Calculated properties

[r²SCAN+D3(BJ)] 1T-TaSe2 [P-3m1]: calculated bandgap energy = 0.0 eV; vs experiment: TaSe2 (P63/mmc): band gap 0 eV (a metal, no gap)
[HSE] Pt2CuAl3 [P-3m1] (remark: without LO-TO splitting): ω_max(Γ) = 301 cm-1